Simulation summary

compound & symmetry & system & functional & remark & result & observed \\
\hline
CsRbBi$_2$F$_8$ & P2/m & biaxial ε$_∥$ = +0.5%, (010) plane & DFT-PBEsol & - & energy relative to the unstrained cell 0.231 meV/atom; mean in-plane stress, positive in tension 0.356 GPa & - \\
Ag$_2$CuSn & P2$_1$/m & biaxial ε$_∥$ = +2%, (001) plane & PET-MAD-S 1.6 (machine-learned potential) & - & volume 17.4 Å³/atom & - \\
defect chalcopyrite CdGa$_2$Te$_4$ & - & - & PW91 & - & electron effective mass 0.12 m_e & - \\
Al$_2$B$_2$N$_3$Sb & Amm2 & - & PET-OMAD-S (machine-learned potential) & - & lowest optical phonon at the zone centre (negative if imaginary) -148.3 cm⁻¹ & - \\
As$_2$Se$_3$ & - & two-dimensional (2D) nanosheet & DFT-PBE & - & electron affinity 4.51 eV & - \\
InTl$_3$C$_3$ & P$\bar{6}$m2 & - & DFT-PBEsol & - & formation energy 1.47 eV/atom & - \\
MoSTe & Cm & +1.5% strain applied along the [001] axis & PET-OMat-S+D3(BJ) (machine-learned potential) & - & volume 21.3 Å³/atom & - \\
MgAl$_2$SnO$_6$ & P$\bar{3}$m1 & biaxial ε$_∥$ = -2%, (0001) plane & PBE+D3(BJ) & - & volume 11.1 Å³/atom & - \\
Pb$_2$ZrTiO$_6$ & Pmm2 & biaxial ε$_∥$ = -0.5%, (100) plane & DFT-PBEsol & - & lattice constant a 4.019 Å; lattice constant b 7.895 Å; lattice constant c 4.243 Å; density 8.012 g/cm³; mean distance to the nearest neighbour 2.031 Å; shortest distance from O to its first shell of neighbours 1.767 Å & - \\
AlGaAs2 & Cc & - & PET-MAD-S 1.6 (machine-learned potential) & - & formation energy -0.52 eV/atom & - \\
WMoN$_2$ & R3 & - & DFT-PBEsol & without LO-TO splitting & highest zone-center phonon 637 cm-1 & - \\
BiScSeTe$_2$ & - & two-dimensional (2D) nanosheet & HSE03 & - & calculated smallest direct gap 1.431 eV & - \\
Ca2TiCrO6 & P4/mmm & - & DFT-PBE & - & lattice constant a 3.829 Å; lattice constant c 7.689 Å; density 4.065 g/cm³; mean distance to the nearest neighbour 2.063 Å & - \\
CuBiCl$_4$ & C2/m & - & PBE+D4 & - & volume 25.5 Å³/atom & - \\
cubic SrZrO3 & Pm-3m & at 4.5 GPa & DFT-PBEsol & - & Poisson's ratio (Hill average) 0.270; longitudinal speed of sound in a polycrystal 7.604 km/s; transverse speed of sound in a polycrystal 4.270 km/s; elastic Debye temperature 590.8 K & SrZrO3 (Pnma) at ambient pressure: Poisson's ratio 0.25 \\
TiGeS2Se2 & - & sheet, on the lattice of SnGeS2Se2 & revPBE & - & calculated band gap 0.00 eV & - \\
Pt$_2$Ni$_3$Cu$_5$ & C2/m & +1.5% strain applied along the [100] axis & DFT-PBE & - & volume 12.5 Å³/atom & - \\
LiNbO$_3$ & C2/m & -0.8% strain applied along the [010] axis & DFT (LDA) & - & energy relative to the unstrained cell 0.384 meV/atom; uniaxial stress, positive in tension -1.336 GPa & - \\
InGaS3 & R32 & +1.6% biaxial strain in the (0001) plane, other dimensions held & HSE06@PBE & - & calculated smallest direct gap 1.295 eV & unstrained InGaS3 (P61): band gap 2.73 eV (imaging spectroscopic ellipsometry) \\
Zr$_2$GeSiO$_8$ & I$\bar{4}$ & - & HSEsol & - & calculated band gap 6.03 eV & - \\
Li$_3$In & Fm$\bar{3}$m & - & DFT-PBE & - & formation energy -0.25 eV/atom & - \\
PtOS & P3m1 & - & GW (G0W0 from PBE) & - & calculated smallest direct gap 1.712 eV & - \\
InGaN$_2$ & P$\bar{4}$m2 & biaxial ε$_∥$ = -2%, (001) plane & HSE06@PBE & - & calculated smallest direct gap 1.178 eV & In0.5Ga0.5N (alloy, wurtzite, P63mc): band gap 1.75 eV (film, 295 K, optical absorption) \\
GaAl$_3$B$_2$N$_6$ & P3m1 & - & PET-MAD-S 1.6 (machine-learned potential) & - & volume 9.1 Å³/atom & - \\